DFT results

[r²SCAN+D3(BJ)] Na2HgI4 in #82, -1% biaxial strain in the (001) plane: calculated bandgap = 2.71 eV
[DFT (PBE)] NaHSeO4 in P21/c: mean atomic volume = 13.9 Å3/atom [experiment: volume = 13.01 Å³/atom (diffraction)]